| formula | symmetry | system | functional | remark | result | measured |
|---|---|---|---|---|---|---|
| MgInVCl6 | P312 | (11-20) surface, 6.3 Å film | optB88-vdW | doubtful: it includes the strain energy of another functional's geometry | surface formation energy 0.31 J/m² | - |
| (100)-oriented BaSrW$_{2}$O$_{8}$ surface | I$\bar{4}$m2, tetragonal | film thickness 11.8 Å | GGA-PBEsol | - | surface formation energy 0.28 J/m² | - |
| FrLiZnPo2 | I-4m2 | (100) surface, 9.1 Å film | GGA-PBEsol | - | IP 4.13 eV | - |
| Bi$_{5}$SbSe$_{2}$Te$_{7}$ | Cm, monoclinic | two-dimensional structure, 2L | r2SCAN+D3(BJ) | doubtful | electron affinity (EA) 4.52 eV | - |
| CaCoSi | P4/nmm, tetragonal | Co-site Mn, 1/8 substitution | r²SCAN | - | DOS near E$_{F}$ (about ±0.4 eV) 0.603 states/eV per atom | - |
| WMoRu$_{6}$ | P$\bar{3}$m1, trigonal | neutral Mo on the Ru site (next to 3 Mo, 8 Ru and 1 W), 48-atom host supercell | r2SCAN+SOC | - | DOS near E$_{F}$ (about ±0.4 eV) 0.942 states/eV per atom | - |
| MgCdSTe | R3m, rhombohedral | Cd-site Mn (next to 1 S and 3 Te), 1/8 substitution | HISS | - | calculated largest gap near E$_{F}$ 1.452 eV; calculated electronic gap between occupied and empty levels 1.452 eV; total magnetization of the cell 5 Bohr magnetons; largest atomic spin magnetic moment 4.466 Bohr magnetons | - |
| In$_{2}$GaSb$_{3}$ | P3m1, trigonal | neutral missing Sb atom (site 3 of 6), 36-atom host supercell | r²SCAN | - | average nearest-neighbor outward relaxation at the defect site -0.736 Å; displacement d$_{max}$ of the most displaced host atom 2.943 Å | - |
| (10$\bar{1}$0)-oriented alpha-UO$_{3}$ surface | P$\bar{3}$m1, trigonal | film thickness 9.8 Å | N12-SX | - | calculated minimum direct band gap 3.608 eV | bulk UO3 (P21): band gap = 2.17 eV (experimental value quoted from Idriss) |
| NiAs-type MgSe | - | - | optB88-vdW | - | calculated minimum direct band gap 2.060 eV | MgSe (zinc blende, F-43m): band gap = 4.05 eV (300 K) |
| LaTaO4 | Cmc21 | Sc substituting for Ta, 1 in 4 | r²SCAN | - | total magnetization of the cell 2 Bohr magnetons; largest atomic spin magnetic moment 0.755 Bohr magnetons | - |
| CaCu$_{2}$GeS$_{4}$ | I$\bar{4}$2m, tetragonal | S-site Se, 1/16 substitution | GGA-PBEsol | - | energy of substitution 0.32 eV | - |